DFT results

Hf2 S5 Se1 Zr1 [Cm, no. 8] / r2SCAN meta-GGA / average volume per atom: 23.4 Å³/atom
Zr2AuCu [Pmm2] / DFT (PBEsol) / average volume per atom: 18.0 Å³/atom
Ge1 Pt1 Y2 [Amm2, no. 38] / DFT (PBEsol) / average volume per atom: 22.0 Å³/atom
Na3HgF6 [R3] / r2SCAN meta-GGA / average volume per atom: 14.3 Å³/atom
MnSn2 [I4/mcm] / rev-vdW-DF2 / average volume per atom: 19.2 Å³/atom [measured: volume 19.94 Å³/atom (157 K, diffraction)]
In1 Ir1 Rh1 Ti1 [I-4m2, no. 119] / HSE06 hybrid DFT / average volume per atom: 15.4 Å³/atom
Nb3 Pt1 Rh2 [P4/mmm, no. 123] / DFT (PBEsol) / average volume per atom: 15.5 Å³/atom
Br1 F1 Tl2 [R-3m, no. 166] / HSE06 hybrid DFT / average volume per atom: 29.3 Å³/atom
Cu4 S1 Te3 Ti1 [Cm, no. 8] / r2SCAN meta-GGA / average volume per atom: 22.0 Å³/atom
Cu3 Li1 [Pmm2, no. 25] / optB88-vdW / average volume per atom: 12.0 Å³/atom
Cl4 I2 In2 K1 Y1 [P1, no. 1] / r2SCAN meta-GGA / average volume per atom: 37.3 Å³/atom
Lu1 P2 Ru2 [I4/mmm, no. 139] / SevenNet-0 (machine-learned potential) / average volume per atom: 15.4 Å³/atom
Cs1 F6 Rb1 Te1 [P3, no. 143] / DFT (PBEsol) / average volume per atom: 18.8 Å³/atom
alpha-SnS / PET-OMat-S (machine-learned potential) / average volume per atom: 25.7 Å³/atom [measured: volume 24.54 Å³/atom (diffraction)]
Al2 In1 [I4/mmm, no. 139] / PET-OMat-S (machine-learned potential) / average volume per atom: 20.3 Å³/atom
A15 Nb3Ge, +1.5% uniaxial strain along [110] / r²SCAN+SOC / average volume per atom: 17.1 Å³/atom [measured: unstrained Nb3Ge (Pm-3n): volume 17.25 Å³/atom (diffraction)]